Computed values

formula & space group & theory & ε$_{s}$ & expt. \\
\hline
orthorhombic SiP2 & Pnma & r²SCAN+rVV10 & 9.2 & SiP2 (orthorhombic layered, Pnma): static permittivity = 8.1 (film, along c, Hall carrier density versus top gate voltage) \\
RbGeF3 & P21/m & r2SCAN & 5.2 & - \\
TlIClF & P2$_{1}$/m & r²SCAN+rVV10 & 12.5 & - \\
Bi$_{2}$NaO$_{2}$Cl$_{3}$ & I4/mmm & r2SCAN & 43.6 & - \\
NbS$_{2}$ICl & P$\bar{1}$ & r²SCAN+rVV10 & 6.7 & - \\
TiGeO4 & I41md & r2SCAN & 140.6 & - \\
TlPO$_{3}$ & P$\bar{4}$2$_{1}$c & r²SCAN+rVV10 & 16.3 & - \\
CdCuNaS$_{2}$ & P3m1 & r2SCAN & 10.7 & - \\
WOCl3 & Imm2 & r²SCAN+rVV10 & 9.8 & - \\
WTe2O7 & Pmn21 & r²SCAN+D4 & 16.9 & - \\
V$_{3}$Sc$_{2}$K$_{3}$O$_{12}$ & Ia$\bar{3}$d & PBEsol & 15.1 & - \\
AcAgTe2 & P-421m & r²SCAN+rVV10 & 15.0 & - \\
Ga$_{3}$O$_{7}$P & R3m & r2SCAN & 8.8 & - \\
AlLuO$_{3}$ & P6$_{3}$/mmc & r2SCAN & 14.3 & AlLuO3 (orthorhombic, Pnma): static permittivity = 12 (film, accumulation capacitance) \\
1T-GeI$_{2}$ & - & r²SCAN+rVV10 & 42.5 & - \\
Rb$_{2}$Te$_{2}$ & Pbam & r²SCAN+rVV10 & 9.2 & - \\
InKF$_{4}$ & Cmc2$_{1}$ & r2SCAN & 6.5 & - \\
ThB$_{2}$P$_{2}$O$_{10}$ & Cc & r2SCAN & 6.6 & - \\
GaSiO$_{6}$P & P1 & r2SCAN & 5.1 & - \\
LiCu2TaTe4 & P-42m & r2SCAN & 7.2 & - \\
KSb3O5 & P21/c & r2SCAN & 11.7 & - \\
AlLiF$_{4}$ & P2$_{1}$/c & r²SCAN+rVV10 & 6.0 & - \\
AgNH$_{3}$Br & P2$_{1}$/m & r²SCAN+D4 & 6.6 & - \\
AgBiS2 & R-3m & r2SCAN & 88.3 & - \\